Within MACE-MPA-0 (machine-learned potential), Mg2Zn4S4TeSe in Cm is found to have a Debye temperature from elastic wave velocities of 262.2 K.

Na2RhSbSe4 in P21/m (2:2 superlattice) was studied in PBEsol, where its ΔH_f equals -0.6 eV/atom.

BaSr3In4As2P2 in I4mm (1 + 1 superlattice) was studied in PET-MAD-S 1.6 (machine-learned potential), where its c44 equals 13.87 GPa, its frequency of the highest optical mode at Γ in the computed cell equals 301.5 cm^-1, its Voigt-Reuss-Hill Poisson ratio ν_VRH equals 0.261, its polycrystalline longitudinal sound velocity equals 3.580 km s⁻¹, its polycrystalline transverse sound velocity equals 2.037 km s⁻¹ and its Debye temperature from elastic wave velocities equals 214.4 K.

LaYOs4 in Pmma (2:2 superlattice) was studied in PBEsol, where its average distance between La and its 16 nearest neighbours equals 3.208 Å.

TiNb4In in Amm2 was studied in PBEsol, where its cell volume per atom equals 18 Å3/atom.

Zr4Co3Ga in P4/mmm was studied in MACE-MPA-0 (machine-learned potential), where its c44 equals 29.18 GPa, its frequency of the highest optical mode at Γ in the computed cell equals 199.2 cm^-1, its Voigt-Reuss-Hill Poisson ratio ν_VRH equals 0.377, its polycrystalline longitudinal sound velocity equals 4.702 km s⁻¹, its polycrystalline transverse sound velocity equals 2.087 km s⁻¹ and its Debye temperature from elastic wave velocities equals 272.9 K.

Measurements on CoFe0.5Al0.5 (Pm-3m) find an ordered moment of 2.68 μB (film, 10 nm, for Fe, 300 K, XMCD sum rules). Within HISS, Co2FeAl in Fm-3m is found to have a density of states within about 0.4 eV of the Fermi energy of 0.391 states/eV per atom, a spin polarisation in the vicinity of the Fermi level of -36.96 % and a maximum site-projected spin moment of 3.221 μ_B.

Within SevenNet-0 (machine-learned potential), Co2PtGa3 in P4/mmm (remark: doubtful: it relaxed to a cell whose proportions differ from the given one's by over 8%) is found to have a ΔH_f of -0.4 eV/atom.

Cr3Au in Pm-3n was studied in OFR2 (remark: doubtful: it includes the strain energy of another functional's geometry), where its ΔH_f equals 0.4 eV/atom.

NbPd in P4/nmm was studied in LDA, where its calculated bandgap energy equals 0.0 eV.

Within r²SCAN, TiNbC in P-3m1 (2:2 superlattice) is found to have a density of states within about 0.4 eV of the Fermi energy of 0.734 states/eV per atom.

HfCoPdIn in P4/nmm was studied in v2-sregTM, where its density of states within about 0.4 eV of the Fermi energy equals 0.503 states/eV per atom, its spin polarisation in the vicinity of the Fermi level equals 7.14 % and its maximum site-projected spin moment equals 1.082 μ_B.

V2CoNiSi2 in P-6m2 (1:1 superlattice) was studied in WC, where its density of states within about 0.4 eV of the Fermi energy equals 0.998 states/eV per atom.

Ni6SnSb in Fm-3m (1:1 superlattice) was studied in PET-OMat-S (machine-learned potential), where its K_0 equals 167 GPa.

YGe2 in I41/amd was studied in r²SCAN, where its ΔH_f equals -0.6 eV/atom.

Mo3Rh in Pm-3n was studied in LDA (remark: doubtful: it includes the strain energy of another functional's geometry), where its ΔH_f equals 0.0 eV/atom.

Zn2SeS in P3m1 (2:2 superlattice) was studied in r²SCAN, where its cell volume per atom equals 21 Å3/atom.

Sn4SSeTe2 in R-3m was studied in r²SCAN, where its cell volume per atom equals 29 Å3/atom.

Within r²SCAN, HfTiInGa in P4mm is found to have a density of states within about 0.4 eV of the Fermi energy of 0.655 states/eV per atom.

Within r2SCAN+D3(BJ)-ATM+SOC, Mo3Cd in Pm-3n is found to have a cell volume per atom of 16 Å3/atom.

Within WC, LaCoSi3 in I4mm is found to have a density of states within about 0.4 eV of the Fermi energy of 0.372 states/eV per atom.

Within AM05, PdCuIn2Bi in P3m1 is found to have a density of states within about 0.4 eV of the Fermi energy of 0.397 states/eV per atom.

Within PET-OMAD-S (machine-learned potential), TaNbAl6 in P4/mmm (1:1 superlattice) is found to have a cell volume per atom of 16 Å3/atom.

Cs3RbK2Bi2 in P3m1 was studied in PBEsol, where its density of states within about 0.4 eV of the Fermi energy equals 0.788 states/eV per atom.